{"formula": "ferroelectric NbLiO3", "case": "substitutional lead impurity at the niobium site, substitution level 1/8", "xc": "GGA-PBEsol", "calculated largest energy gap near the Fermi level [eV]": 2.509, "calculated energy gap between occupied and unoccupied states [eV]": 0.000, "experiment": "undoped NbLiO3 (trigonal, R3c): band gap = 4.0 eV"}
{"formula": "CuPdSrAsSb", "sg": "Cmme", "case": "substitutional phosphorus impurity at the arsenic site, substitution level 1/6", "xc": "GGA-PBEsol", "remark": "doubtful", "substitutional energy [eV]": 0.01}
{"formula": "Al3Ga2InP6", "sg": "R3", "xc": "r2SCAN meta-GGA", "reciprocal of the direction-averaged inverse hole effective mass [m₀]": 0.340}
{"formula": "Ga2ZnIr3(110) surface", "sg": "P4/mmm", "case": "6.4 Å thick", "xc": "HSE06 hybrid DFT", "work function Φ [eV]": 4.97}
{"formula": "GaCuTi", "sg": "P-62m", "xc": "r2SCAN+SOC", "volume per atom [A^3/atom]": 14.4}
{"formula": "Ta4W", "case": "(100) film, about 7 Å thick ({210} on the underlying cubic axes), with Nb for the outermost Ta", "xc": "GGA-PBEsol", "DOS near EF (about ±0.2 eV) [states/eV per atom]": 1.030}
{"formula": "AuPdLaGe2", "case": "(100)-oriented film, roughly 9 angstroms thick, using the ordered phase's crystallographic axes, outermost gold atoms replaced by cadmium", "xc": "DFT-LDA", "remark": "doubtful", "DOS near EF (about ±0.2 eV) [states/eV per atom]": 0.516}
{"formula": "NiLu(010) surface", "sg": "Pnma", "case": "8.0 Å thick", "xc": "HSE06 hybrid DFT", "DOS near EF (about ±0.2 eV) [states/eV per atom]": 0.541}
{"formula": "CaBi2SnO6", "sg": "R3", "case": "Sb substituting for Sn, 1 in 4", "xc": "GGA-PBEsol", "substitutional energy [eV]": 2.18}
{"formula": "Ca4GeS5(100) surface", "sg": "I4", "case": "13.3 Å thick", "xc": "HLE16", "electron affinity (EA) [eV]": 2.53}
{"formula": "Ni8Co4Mn", "sg": "C2/m", "xc": "HSE06 hybrid DFT", "calculated electronic band gap [eV]": 0.00}
{"formula": "VSb3Rh12", "sg": "Im-3m", "xc": "PET-OMAD-S (machine-learned potential)", "volume per atom [A^3/atom]": 14.5}
{"formula": "NbSrNO2(100) surface", "sg": "I4cm", "case": "8.3 Å thick", "xc": "GGA-PBEsol", "ionization potential [eV]": 4.85}
{"formula": "Ba2SrSn2Sb4", "sg": "C2/m", "xc": "GGA-PBEsol", "bulk elastic modulus [GPa]": 25}
{"formula": "RbSnTe2S", "sg": "P-1", "xc": "GGA-PBEsol", "polycrystalline transverse sound velocity [km s⁻¹]": 1.170, "ΘD (elastic) [K]": 119.6}
{"formula": "PdV4(010) surface", "sg": "Fmmm", "case": "6.4 Å thick", "xc": "vdW-DF", "remark": "doubtful: it includes the strain energy of another functional's geometry", "surface energy γ [J/m^2]": 2.12}
{"formula": "ordered Ga0.25Al0.75P0.75As0.25", "case": "(11-20)-oriented film, roughly 10 angstroms thick, using the ordered phase's crystallographic axes, outermost arsenic atoms replaced by antimony", "xc": "GGA-PBEsol", "ionization potential [eV]": 5.48}
{"formula": "ScInSe2", "sg": "R-3m", "case": "(11-20) surface, 9.6 Å film", "xc": "DFT-LDA", "electron affinity (EA) [eV]": 3.92}
{"formula": "Y4PdAg2Ga", "sg": "R-3m", "case": "(10-10) surface, 4.3 Å film", "xc": "r2SCAN+D3(BJ)+SOC", "remark": "doubtful: it includes the strain energy of another functional's geometry", "surface energy γ [J/m^2]": 1.39}
{"formula": "ZnBeS2(11-20) surface", "sg": "Cm", "case": "7.2 Å thick", "xc": "r2SCAN meta-GGA", "electron affinity (EA) [eV]": 2.92}
{"formula": "Ga4Pt3Sr", "sg": "P4/mmm", "xc": "GGA-PBEsol", "C33 [GPa]": 147.3, "C44 [GPa]": 29.93, "νH": 0.399}
{"formula": "Nb2Cu3O8", "sg": "P-1", "case": "substitutional molybdenum impurity at the niobium site, substitution level 1/4", "xc": "HSE06 hybrid DFT", "remark": "not the ground state; doubtful", "calculated largest energy gap near the Fermi level [eV]": 1.738, "experiment": "Nb2Cu3O8 (P-1): band gap = 2.5 eV (film, 145 nm, 295 K, UV-vis absorption edge)"}
{"formula": "CdHgTe2", "sg": "P3121", "case": "neutral Cu interstitial, 36-atom cell", "xc": "r2SCAN+D3(BJ)", "calculated largest energy gap near the Fermi level [eV]": 0.746, "calculated energy gap between occupied and unoccupied states [eV]": 0.000}
{"formula": "Cu7Pt3", "sg": "C2/m", "xc": "GGA-PBEsol", "volume per atom [A^3/atom]": 12.5}